DFT results

CrBr3 (chromium tribromide) in R-3, rhombohedral by r2SCAN+D3 (remark: D3 may have made this false) => volume 26.6 Å³ per atom [measured: volume 25.74 Å³/atom (diffraction)]
CdI2-type VCl2 in P-3m1 by revPBE (remark: it relaxed far from the starting structure) => volume 30.3 Å³ per atom